LiScSi [P-62m, No. 189] by r2SCAN, from the optical spectrum -> conduction-electron plasma energy 1.63 eV
Rh2Si [Pnma, No. 62] by r2SCAN, from the optical spectrum -> conduction-electron plasma energy 3.17 eV
O4SbThY2 [P4/mmm, No. 123] by r2SCAN+rVV10, from the optical spectrum -> conduction-electron plasma energy 3.93 eV
BFTi [Cmcm, No. 63] by r2SCAN+rVV10, from the optical spectrum -> conduction-electron plasma energy 3.28 eV
MoS4Ta [P3m1, No. 156], wavelength: 633, thickness: 10 by r2SCAN, from the optical spectrum -> conduction-electron plasma energy 3.31 eV
W3Be2B2 [Imm2] by r2SCAN, from the optical spectrum -> conduction-electron plasma energy 5.15 eV
F7Zn3 [Pmmm, No. 47], wavelength: 633, thickness: 10 by PBEsol, from the optical spectrum -> conduction-electron plasma energy 2.14 eV
AgAlCl5 [I-4, No. 82] by r2SCAN+rVV10, from the optical spectrum -> conduction-electron plasma energy 2.12 eV
Cu7Sn [Fm-3m, No. 225] by r2SCAN, from the optical spectrum -> conduction-electron plasma energy 6.50 eV
MgRhSn [F-43m, No. 216] by r2SCAN, from the optical spectrum -> conduction-electron plasma energy 6.91 eV
CaCuSi [P6_3/mmc, No. 194] by r2SCAN+rVV10, from the optical spectrum -> conduction-electron plasma energy 5.18 eV
1T-Se2Ti [P-3m1, No. 164] by r2SCAN, from the optical spectrum -> conduction-electron plasma energy 1.95 eV [expt.: plasma energy 0.992 eV (single crystal, in the basal plane, 300 K, Drude-Lorentz fit to infrared reflectance)]
Al4AuPd [I4_1/amd, No. 141] by r2SCAN, from the optical spectrum -> conduction-electron plasma energy 7.82 eV
BaP5Th4 [R-3m, No. 166] by r2SCAN, from the optical spectrum -> conduction-electron plasma energy 3.28 eV
As3P [R3m, No. 160] by r2SCAN, from the optical spectrum -> conduction-electron plasma energy 2.42 eV
Nb2Te3 [C2/m, No. 12] by r2SCAN+rVV10, from the optical spectrum -> conduction-electron plasma energy 1.70 eV
CaPb [P4/mmm, No. 123] by r2SCAN, from the optical spectrum -> conduction-electron plasma energy 6.39 eV
BaGeNi [Pnma, No. 62] by r2SCAN, from the optical spectrum -> conduction-electron plasma energy 1.88 eV
Al4CuPt2 [R-3m, No. 166] by r2SCAN, from the optical spectrum -> conduction-electron plasma energy 7.27 eV
GeMg3Pt3Sn2 [Imm2, No. 44] by r2SCAN, from the optical spectrum -> conduction-electron plasma energy 6.53 eV
CaPt [Pm-3m, No. 221] by r2SCAN, from the optical spectrum -> conduction-electron plasma energy 4.16 eV
AsPtS [P2_13, No. 198] by r2SCAN, from the optical spectrum -> conduction-electron plasma energy 3.15 eV
SnP3 [R-3m] by r2SCAN, from the optical spectrum -> conduction-electron plasma energy 3.69 eV
Ba2Sb [I4/mmm, No. 139] by r2SCAN, from the optical spectrum -> conduction-electron plasma energy 1.97 eV
BaCaPt [Pnma, No. 62] by r2SCAN, from the optical spectrum -> conduction-electron plasma energy 2.19 eV
Cu2LiSi2 [I4/mmm, No. 139], wavelength: 800, thickness: 10 by PBEsol, from the optical spectrum -> conduction-electron plasma energy 6.17 eV
Mg2InGa [Pmmm] by r2SCAN, from the optical spectrum -> conduction-electron plasma energy 8.63 eV
H3PdRb2 [Immm, No. 71] by r2SCAN+rVV10, from the optical spectrum -> conduction-electron plasma energy 3.28 eV
Mg3NiPt2Sn3 [I-4m2, No. 119] by r2SCAN, from the optical spectrum -> conduction-electron plasma energy 6.36 eV
Li2AgGa3 [I41/amd] by r2SCAN, from the optical spectrum -> conduction-electron plasma energy 5.56 eV
BaMg2Al2 [I4/mmm] by r2SCAN, from the optical spectrum -> conduction-electron plasma energy 4.54 eV
AgTe3 [Im-3m, No. 229] by r2SCAN, from the optical spectrum -> conduction-electron plasma energy 6.69 eV